NiSn (P63/mmc): theory against experiment

Volume
- calculated, optB86b-vdW: 17.16 Å³/atom
- calculated, DFT-PBEsol: 16.76 Å³/atom
- calculated, SG4: 16.74 Å³/atom
- calculated, HISS: 16.62 Å³/atom
- calculated, BEEF-vdW: 17.91 Å³/atom
- calculated, DFT (LDA): 16.33 Å³/atom
- calculated, DFT-HSE06: 16.89 Å³/atom
- calculated, WC: 16.78 Å³/atom
- calculated, MACE-MPA-0 (machine-learned potential): 17.66 Å³/atom
- calculated, SCAN: 16.79 Å³/atom
- calculated, DFT-PBE: 17.56 Å³/atom
- calculated, SevenNet-l3i5 (machine-learned potential): 17.36 Å³/atom
- calculated, PET-MAD-S 1.6 (machine-learned potential): 16.96 Å³/atom
- calculated, DFT-r2SCAN: 17 Å³/atom
- lab: 18.18 Å³/atom (diffraction)

Lattice constant a
- calculated, DFT-r2SCAN: 3.946 Å
- lab: 4.048 Å (NiAs type)
- lab: 4.089 Å (NiAs type)
- lab: 4.05 Å (NiAs type)

Lattice constant c
- calculated, DFT-r2SCAN: 5.043 Å
- lab: 5.12 Å (NiAs type)
- lab: 5.123 Å (NiAs type, 298 K)
- lab: 5.184 Å (NiAs type)
- lab: 5.17 Å (NiAs type)